Calculated properties

CuMnO2 (space group C2/m) by PBE0 => E$_{form}$ -1.4 eV/atom
Cl4 Zr1 (space group P2/c), r2SCAN+rVV10 optimized structure by RPA (remark: from hcp Zr) => E$_{form}$ -2.0 eV/atom [experimental value: formation enthalpy -979.8 kJ/mol (monoclinic, 298 K)]
FeB-type LaSi by HSE06+D3 => E$_{form}$ -0.9 eV/atom [experimental value: formation enthalpy -130 kJ/mol (298 K)]
Fe1 Nb1 Sb1 (space group F-43m) by RPBE => E$_{form}$ -0.3 eV/atom
B6 Na3 O13 V1 (space group P2$_{1}$2$_{1}$2$_{1}$) by rVV10 => E$_{form}$ -2.5 eV/atom
Zn2PN3 (space group Cmc21) by vdW-DF2 => E$_{form}$ -0.3 eV/atom
Co2Al5 (space group P63/mmc) by MS2 => E$_{form}$ -0.4 eV/atom [experimental value: formation enthalpy -70 kcal/mol (hexagonal)]
Ba2B10O17 (space group P-1) by RPBE (remark: it relaxed far from the starting structure) => E$_{form}$ -2.4 eV/atom
B19 TiPd (space group Pmma) by AM05 => E$_{form}$ -0.6 eV/atom
As2 In2 Sr1 (space group P6$_{3}$/mmc) by BEEF-vdW => E$_{form}$ -0.6 eV/atom
M-type hexaferrite SrFe$_{12}$O$_{19}$ by RPBE => E$_{form}$ -1.3 eV/atom
CuSCN (space group Pbca) by RPBE => E$_{form}$ 0.2 eV/atom
Th3P4-type Nd$_{3}$Te$_{4}$ by optB88-vdW => E$_{form}$ -1.5 eV/atom
elpasolite Cs$_{2}$NaFeCl$_{6}$ by GGA-PBE => E$_{form}$ -1.5 eV/atom
Au1 Ga2 (space group Fm-3m) by optB88-vdW => E$_{form}$ -0.2 eV/atom
orthorhombic BaCO$_{3}$ (space group Pnma) by PBE0 => E$_{form}$ -2.4 eV/atom [experimental value: formation enthalpy -1216.3 kJ/mol (witherite, 298 K)]
kagome Fe3Sn2 (space group R-3m) by r²SCAN => E$_{form}$ 0.1 eV/atom
rock-salt CaTe (space group Fm-3m) by HSE => E$_{form}$ -1.8 eV/atom [experimental value: formation enthalpy -263.6 kJ/mol (B1, 298.15 K)]
Cs1 Sb1 Se2 (space group P2$_{1}$/c) by SCAN => E$_{form}$ -0.8 eV/atom
Ti$_{2}$CS MAX phase by SCAN => E$_{form}$ -1.4 eV/atom
Hf$_{2}$InC MAX phase by HSE => E$_{form}$ -0.8 eV/atom
Li1 N1 O3 (space group R-3c) by MACE-MPA-0 (a learned potential that was trained on PBE), at its own relaxed structure and not DFT's => E$_{form}$ -0.9 eV/atom [experimental value: formation enthalpy -115.47 kcal/mol, or -1.0015 eV/atom (298 K)]
Fe2 O9 Se3 (space group P6$_{3}$/m) by revPBE+D3 (remark: D3 may have made this false) => E$_{form}$ -0.9 eV/atom [experimental value: Fe2 O9 Se3 (phase not stated): formation enthalpy -1706.2 kJ/mol (298 K)]
α-P$_{4}$S$_{3}$ by r²SCAN => E$_{form}$ -0.2 eV/atom [experimental value: formation enthalpy -155 kJ/mol (298 K, relative to red phosphorus)]
Au1 In2 (space group Fm-3m) by vdW-DF-cx => E$_{form}$ -0.2 eV/atom [experimental value: formation enthalpy -18 kcal/mol (298.15 K)]
HgIn2S4 (space group Fd-3m) by LAK => E$_{form}$ -0.6 eV/atom
As1 K3 Nb2 Se11 (space group Cc) by HSEsol => E$_{form}$ -0.8 eV/atom
cubic Laves phase GdRh$_{2}$ by BLYP => E$_{form}$ -0.8 eV/atom [experimental value: formation enthalpy -0.6778 eV/atom (powder, direct synthesis calorimetry)]
211 MAX phase Ti$_{2}$AlC by r2SCAN+rVV10 => E$_{form}$ -0.8 eV/atom
Ba1 S5 Sn2 (space group Pccn) by rev-vdW-DF2 => E$_{form}$ -0.9 eV/atom
Ba3 Ge1 S5 (space group Pnma) by PBE+D3 => E$_{form}$ -1.7 eV/atom
cotunnite (PbCl$_{2}$) (space group Pnma) by rVV10 => E$_{form}$ -1.4 eV/atom [experimental value: formation enthalpy -359.1 kJ/mol (C23, 298 K)]